Calculated properties

[MACE-MPA-0 (machine-learned potential)] CuPtScZn (F-43m): lowest optical-branch frequency at the BZ center (negative for an imaginary mode) = 87.25 cm^-1
[r²SCAN+SOC] Zr3Ir2NiZnAl2 (Amm2): calculated VBM–CBM gap = 0.00 eV
[DFT (r2SCAN)] IrNiW2 (Pmmm): density ρ = 18.24 g/cm³, average nearest-neighbor distance ⟨d_NN⟩ = 2.638 Å, cell length a = 2.725 Å, unit-cell parameter b = 3.875 Å, unit cell dimension c = 5.335 Å, average of the 12 shortest interatomic distances from the Ni site = 2.701 Å
[PET-OMAD-S (machine-learned potential)] SrCa3S4 (P4/mmm): volume = 23.5 Å^3/atom
[PET-MAD-S 1.6 (machine-learned potential)] ordered Sc0.4In0.2Al0.4N (R-3m), -3.6% biaxial strain in the (0001) plane: strain energy per atom = 48.23 meV per atom, average in-plane stress (tensile positive) = -22.11 GPa
[DFT-LDA] ordered MoS0.5SeTe0.5 (Pm), +2% biaxial strain in the (001) plane, other dimensions held: strain energy per atom = 10.70 meV per atom, average in-plane stress (tensile positive) = 4.300 GPa
[DFT-LDA] O3SbY (R3m): calculated lowest direct band-gap energy E_dir = 3.615 eV
[DFT (r2SCAN)] SrBe2P2 (P-3m1): lowest optical-branch frequency at the BZ center (negative for an imaginary mode) = 136.7 cm^-1, Tr(κ_L)/3 at 300 K = 14.92 W/mK, κ_lat ⊥ c at 300 K = 17.37 W/mK, κ_l,avg (300 K, no isotope scattering) = 14.99 W/mK
[hybrid DFT (HSE06)] t-zirconium oxide, -2% uniaxial strain along [001]: calculated VBM–CBM gap = 5.53 eV [expt.: unstrained ZrO2 (tetragonal, P42/nmc): band gap 5.8 eV]
[DFT-LDA] Nb3B4 (Immm), -2.4% biaxial strain in the (100) plane: density of states within about 0.2 eV of the Fermi energy = 0.269 states/eV per atom, strain energy per atom = 25.75 meV per atom, average in-plane stress (tensile positive) = -17.50 GPa
[hybrid DFT (HSE06)] HfTi5In2 (Cmmm): maximum zone-centre phonon frequency ω_max of the modelled cell = 267.7 cm^-1, E_mix (ref. Ti3In and Hf3In, both I4/mmm) = 32.44 meV per atom
[DFT (r2SCAN)] Ti3TaC (Pm-3m): formation energy from the elements = -0.32 eV/atom
[WC] InAlP2 (P3m1), at 1 GPa: calculated VBM–CBM gap = 1.35 eV [expt.: Al0.5In0.5P (alloy, F-43m): smallest direct gap 2.69 eV (film, 5 K)]
[hybrid DFT (HSE06)] CuHfInPd (F-43m), +4.5% biaxial strain in the (110) plane: calculated VBM–CBM gap = 0.00 eV
[DFT-LDA] La2O (P4/mmm): formation energy from the elements = -2.04 eV/atom
[DFT (PBEsol)] pyrite-type PbO2 (Pa-3), +1.5% shear strain between [110] and [001]: strain energy per atom = 0.613 meV per atom, σ_shear = 1.016 GPa
[hybrid DFT (HSE06)] ordered Mg0.5Zn0.5O (P3m1): calculated VBM–CBM gap = 3.52 eV [expt.: Mg0.5Zn0.5O (alloy): band gap 4.5 eV (film)]
[DFT (r2SCAN)] AlCo2Si (P4/mmm): volume = 10.8 Å^3/atom
[optB86b-vdW] CuIn4P4Se (R3m): density of states within about 0.2 eV of the Fermi energy = 0.336 states/eV per atom
[HISS] CaS2Sn (P4/mmm), on the lattice of CaSnSe2: calculated VBM–CBM gap = 0.58 eV
[hybrid DFT (HSE06)] B2 CoFe (Pm-3m), -1% biaxial strain in the (111) plane (remark: without LO-TO splitting): highest-frequency Γ mode without LO–TO splitting = 288 cm^-1
[DFT (PBEsol)] RbLiMgS2 (I-4m2): static dielectric constant ε_0 = 9.5
[MS-PBEl] V3Ir5 (Amm2): formation energy from the elements = -0.54 eV/atom
[PET-OMat-S (machine-learned potential)] Cd4Se7Zn3 (R3m) (remark: without LO-TO splitting): highest-frequency Γ mode without LO–TO splitting = 218 cm^-1